At the r2SCAN level, PdAuAgCu intermetallic [I-4m2, #119] (remark: doubtful) shows a density of 12.87 g/cm³.
According to r2SCAN, Ag<sub>4</sub>Au<sub>2</sub>In intermetallic [Cm, #8] has a density of 12.44 g/cm³, a mean distance to the nearest neighbour of 2.900 Å, a lattice constant a of 9.304 Å, a lattice constant b of 4.097 Å, a lattice constant c of 6.645 Å and a β of the conventional cell of 97.63 °.
At the r2SCAN level, germanium diselenide [P4<sub>2</sub>/mnm, #136] shows a density of 5.367 g/cm³, a mean distance to the nearest neighbour of 2.512 Å, a lattice constant a of 6.189 Å, a lattice constant c of 3.725 Å and a mean distance from the Se site to its 3 nearest neighbours of 2.572 Å. Experimentally, GeSe2 (amorphous) has a density of 4.22 g/cm³.
According to r2SCAN, CsIrS2 [P-3m1] has a density of 7.093 g/cm³, a mean distance to the nearest neighbour of 2.675 Å, a lattice constant a of 3.734 Å, a lattice constant c of 7.548 Å and a mean distance from the Cs site to its 14 nearest neighbours of 3.608 Å.
According to r2SCAN, YbMg<sub>2</sub>Sb<sub>2</sub> (ytterbium magnesium antimonide) [P-3m1, #164] has a density of 5.542 g/cm³, a mean distance to the nearest neighbour of 2.918 Å, a lattice constant a of 4.647 Å, a lattice constant c of 7.454 Å and a mean distance from the Mg site to its 7 nearest neighbours of 3.064 Å. Experiment gives it a = 4.65, c = 7.54 Å (diffraction).
According to rVV10, S<sub>2</sub>Sn<sub>2</sub>Te [C2/m, #12] has a density of 5.231 g/cm³, a mean distance to the nearest neighbour of 2.762 Å, a lattice constant a of 19.96 Å, a lattice constant b of 4.096 Å, a lattice constant c of 6.993 Å and a β of the conventional cell of 107.6 °.
According to r2SCAN, Cr<sub>2</sub>La<sub>2</sub>O<sub>3</sub>S<sub>2</sub> [I4/mmm, #139] (remark: not the ground state) has a density of 5.509 g/cm³, a mean distance to the nearest neighbour of 2.322 Å, a lattice constant a of 4.069 Å, a lattice constant c of 17.98 Å and a mean distance from the Cr site to its 2 nearest neighbours of 2.035 Å.
At the HSE06 level, Ag<sub>4</sub>Cd<sub>2</sub>SSe<sub>7</sub>Si<sub>2</sub> [Pm, #6] shows a density of 5.279 g/cm³, a mean distance to the nearest neighbour of 2.386 Å, a lattice constant a of 6.855 Å, a lattice constant b of 8.080 Å, a lattice constant c of 7.368 Å and a β of the conventional cell of 90.13 °.
At the r2SCAN level, ScHf<sub>3</sub>Ta<sub>2</sub> intermetallic [P-62m, #189] shows a density of 12.41 g/cm³, a mean distance to the nearest neighbour of 3.049 Å, a lattice constant a of 5.426 Å, a lattice constant c of 4.945 Å and a mean distance from the Ta site to its 12 nearest neighbours of 3.083 Å.
At the r2SCAN level, ZrSiO4 [I-4m2] shows a density of 4.455 g/cm³, a mean distance to the nearest neighbour of 1.827 Å, a lattice constant a of 3.723 Å, a lattice constant c of 9.859 Å and a mean distance from the Si site to its 6 nearest neighbours of 1.832 Å. Experimentally, ZrSiO4 (zircon (metamict)) has a density of 4.531 g/cm³ (298 K, metamict, radiation-damaged).
According to r2SCAN, MgHg<sub>2</sub>Zn<sub>5</sub>Se<sub>8</sub> (magnesium mercury zinc selenide) [P3m1, #156] has a density of 5.802 g/cm³, a mean distance to the nearest neighbour of 2.484 Å, a lattice constant a of 4.107 Å, a lattice constant c of 27.12 Å and a mean distance from the Se site to its 4 nearest neighbours of 2.528 Å.
At the r2SCAN level, HfRu<sub>2</sub>P<sub>2</sub> (hafnium ruthenium phosphide) [I4/mmm, #139] shows a density of 10.16 g/cm³, a mean distance to the nearest neighbour of 2.403 Å, a lattice constant a of 3.957 Å, a lattice constant c of 9.235 Å and a mean distance from the Hf site to its 16 nearest neighbours of 3.022 Å.